First-principles data

According to WC, a sheet of SnBiSbTe4 has an electron effective mass of 0.10 electron masses.

According to DFT (PBEsol), Mn<sub>3</sub>Fe<sub>3</sub>Sn<sub>2</sub>N<sub>2</sub> [P-4m2, No. 115] (remark: doubtful: it includes the strain energy of another functional's geometry) has a formation energy of -0.22 eV per atom.

At the DFT (PBEsol) level, MnFe<sub>2</sub>Ge [Fm-3m, No. 225] (remark: not the ground state) shows a volume of 11.2 Å³ per atom.

At the SevenNet-0 (machine-learned potential) level, BaHfFe<sub>2</sub>Si<sub>2</sub> [P4mm, No. 99] (+1.6% biaxial strain parallel to (100), zero out-of-plane strain) shows an energy relative to the unstrained cell of 3.741 meV/atom and a mean in-plane stress, positive in tension of 1.884 GPa.

According to DFT (PBE), Ba2SrTi3O9 [Cmmm] (-0.75% uniaxial strain along [001]) has a calculated band gap of 1.75 eV.

At the hybrid DFT (HSE06) level, TlLiI<sub>2</sub> [P4/mmm, No. 123] shows a calculated smallest direct gap of 2.702 eV.

At the optB88-vdW level, NiAs-type MoN ((10-10) plane strained biaxially by -2.4%) shows a density of states within about 0.2 eV of the Fermi level of 0.455 states/eV per atom and a mean Fermi velocity of 7.060 10⁵ m/s.

At the MACE-MPA-0 (machine-learned potential) level, WC [P6<sub>3</sub>mc, No. 186] ((0001) plane strained biaxially by +1.2%) shows a volume of 12.2 Å³ per atom. As measured, unstrained WC (P-6m2) has a volume of 10.38 Å³/atom (300 K, diffraction).

According to DFT (PBE), InYAl<sub>2</sub>N<sub>4</sub> [Pmm2, No. 25] has a density of 5.004 g/cm³, a mean distance to the nearest neighbour of 1.991 Å, a lattice constant a of 3.495 Å, a lattice constant b of 4.687 Å, a lattice constant c of 6.356 Å and a mean distance from the Y site to its 3 nearest neighbours of 2.243 Å.

At the HSE06@PBE level, Ba<sub>4</sub>GaTaO<sub>8</sub> [C2/m, No. 12] (+2.4% [100] uniaxial strain) shows a calculated band gap of 4.97 eV.

At the DFT (PBE) level, YScGa<sub>2</sub>N<sub>4</sub> [Cm, No. 8] shows a volume of 11.8 Å³ per atom.

According to DFT (r2SCAN), VGeSi [Fdd2, No. 43] (+1.5% [100] uniaxial strain) has a lattice constant a of 4.709 Å, a lattice constant b of 8.446 Å, a lattice constant c of 8.218 Å, a density of 6.164 g/cm³, a mean distance to the nearest neighbour of 2.502 Å and a shortest distance from Ge to its first shell of neighbours of 2.495 Å.

According to DFT (PBEsol), TiSiO<sub>4</sub> [Cmmm, No. 65] ((001) plane strained biaxially by +0.75%) has an energy relative to the unstrained cell of 1.228 meV/atom and a mean in-plane stress, positive in tension of 3.274 GPa.

According to PET-OMat-S (machine-learned potential), Mo<sub>2</sub>TiS<sub>6</sub> [C2/m, No. 12] (remark: doubtful: it includes the strain energy of another functional's geometry) has a formation energy of -0.87 eV per atom.

At the DFT (PBE) level, half-Heusler ScAuSn [F-43m, No. 216] shows a longitudinal speed of sound in a polycrystal of 4.144 km/s, a transverse speed of sound in a polycrystal of 2.256 km/s and an elastic Debye temperature of 263.6 K.

At the PET-OMat-S (machine-learned potential) level, NbMo<sub>2</sub>CN<sub>2</sub> [P-6m2, No. 187] shows a shear modulus (Hill average) of 213.3 GPa, a Young's modulus (Hill average) of 529.0 GPa, an elastic constant C11 of 604.2 GPa, an elastic constant C12 of 202.3 GPa, an elastic constant C13 of 170.6 GPa and an elastic constant C33 of 767.4 GPa.